Q: What does HSE06@PBE give for the cubic AlN(110) surface (F4̄3m) (10.8 Å film)?
A: The calculated minimum direct energy gap is 4.067 eV.
As measured, AlN (F-43m) has a smallest direct gap of 5.93 eV (film, spectroscopic ellipsometry).

Q: What does PBEsol give for the (10-11) surface of CaMg2Sb2 (P-3m1) (7.1 Å film)?
A: The calculated minimum direct energy gap is 1.086 eV.

Task: estimate the HSE06@PBE result for AlB2N3 (P3m1).
Answer: calculated minimum direct energy gap 5.640 eV

Task: estimate the HSE06+D3(BJ) result for InTe (P-6m2).
Answer: calculated minimum direct energy gap 0.829 eV
In experiments on InTe (tetragonal TlSe-type, I4/mcm), the band gap is 0.4 eV (77 K, scanning tunnelling spectroscopy).